Calculated properties

## TlKHgTe (F-43m, No. 216)
DFT-PBEsol results
remark: without LO-TO splitting
top zone-centre optical mode: 122 cm-1

## Sr2KTl3O4 (Cm, No. 8)
MACE-MPA-0+D3(BJ) (machine-learned potential) results
cell volume per atom: 21.1 Å³/atom

## MgCdHg3Se5 (R3m)
DFT-PBEsol results
cell volume per atom: 28.2 Å³/atom

## Ti2Ge5C7 (R3m, No. 160)
DFT-HSE06 results
computed lowest direct band-gap energy E_dir: 2.281 eV

## Zr2MoIn (P4/mmm, No. 123)
DFT (LDA) results
density of states within about 0.2 eV of the Fermi energy: 0.613 states/eV per atom
Fermi velocity averaged over the Fermi surface: 3.878 10⁵ m/s

## AgTeO3 (P2_1/m, No. 11)
DFT-r2SCAN results
heat of formation: -0.80 eV per atom

## RbIr2As2 (I4/mmm, No. 139)
DFT-r2SCAN results
remark: without LO-TO splitting
top zone-centre optical mode: 261 cm-1

## NaCl-type LaO, -1.5% biaxial strain in the (001) plane
DFT-r2SCAN results
remark: doubtful
bulk resistivity at room temperature: 29.8 μΩ cm
measured: unstrained LaO (NaCl type, Fm-3m): resistivity = 270 μΩ cm (300 K)

## W2MnRu (Fm-3m, No. 225)
DFT (LDA) results
heat of formation: 0.29 eV per atom

## Ga2AlP2N (I-4m2, No. 119)
PET-OMAD-S (machine-learned potential) results
cell volume per atom: 16.9 Å³/atom

## LaAu2GeSi (I4mm, No. 107)
DFT-HSE06 results
B0: 108 GPa

## BaCu4As2 (Cmmm, No. 65), +1.2% biaxial strain in the (100) plane
HSE12s+SOC results
cell volume per atom: 19.5 Å³/atom
measured: unstrained BaCu4As2 (R-3m): volume = 18.09 Å³/atom (diffraction)

## Cd5STe4 (R3m, No. 160), -0.8% uniaxial strain along [1-100]
Stillinger-Weber (force field) results
remark: without LO-TO splitting
top zone-centre optical mode: 333 cm-1

## Ta2Ti3Ni (R-3m)
DFT (LDA) results
density of states within about 0.2 eV of the Fermi energy: 1.286 states/eV per atom

## CsRb2Au3Sb2 (R-3m, No. 166)
DFT-PBEsol results
remark: without LO-TO splitting
top zone-centre optical mode: 189 cm-1

## ZnMoO4 (I4_1/a, No. 88), at 4 GPa
DFT-r2SCAN results
softest optical mode frequency at q = 0 (negative if unstable): -42.03 cm-1

## Ge3Si11 (R3m, No. 160)
DFT-r2SCAN results
remark: without LO-TO splitting
top zone-centre optical mode: 504 cm-1

## Ta2Co3Ni (R-3m, No. 166)
DFT (LDA) results
remark: doubtful: it includes the strain energy of another functional's geometry
ΔH_mix relative to TaCo2 (Fd-3m) and TaNi2 (Fd-3m): -34.44 meV/atom

## hcp Al (P6_3/mmc, No. 194), +3.6% shear strain between [1-100] and [0001]
DFT-PBEsol results
softest optical mode frequency at q = 0 (negative if unstable): 141.6 cm-1

## TiIrGe (P63/mmc)
DFT-r2SCAN results
cell volume per atom: 14.8 Å³/atom

## Zn2SnPbSb4 (I-4), at 6 GPa
DFT-PBEsol results
density of states within about 0.2 eV of the Fermi energy: 0.079 states/eV per atom

## BaGa2Te4 (P4/nbm, No. 125)
HISS results
remark: doubtful
directional harmonic mean hole mass ⟨1/mh*⟩⁻¹: 0.306 m0

## CuAgIn2Se2Te2 (P1, No. 1), +0.75% shear strain between [010] and [100]
DFT-PBEsol results
E_strained − E_unstrained: 0.118 meV/atom
shear stress τ: 0.178 GPa

## CsOsF6 (R-3m, No. 166)
MACE-MPA-0+D3(BJ) (machine-learned potential) results
B0: 13 GPa

## Ga3NAs2 (P3m1, No. 156), at 1.5 GPa
DFT-PBEsol results
c-axis resistivity–mean free path product: 136.2 10⁻¹⁶ Ω m²

## Zr4Sc2C3 (C2/m)
optPBE-vdW results
heat of formation: -0.66 eV per atom

## CsGaTe2 (C2, No. 5)
DFT-PBEsol results
cell volume per atom: 45.6 Å³/atom
measured: CsGaTe2 (C2/c): volume = 38.40 Å³/atom (diffraction)

## Sr2MgB2O6 (C2/m, No. 12)
DFT-PBEsol results
cell volume per atom: 11.2 Å³/atom
measured: volume = 11.35 Å³/atom (113 K, diffraction)

## Ba2LaBiO6 (C2/m, No. 12), -1.5% uniaxial strain along [010]
PET-OMAD-S+D3(BJ) (machine-learned potential) results
softest optical mode frequency at q = 0 (negative if unstable): 40.45 cm-1

## Na3AsS4 (I-43m, No. 217)
DFT-PBEsol results
heat of formation: -0.78 eV per atom

## Ir3Si2Al (P4/mmm, No. 123)
RPA@r2SCAN results
heat of formation: -0.53 eV per atom

## Ba3In2O6 (I4/mmm, No. 139), +4.5% shear strain between [110] and [001]
PET-MAD-S 1.6 (machine-learned potential) results
E_strained − E_unstrained: 4.758 meV/atom
shear stress τ: 1.951 GPa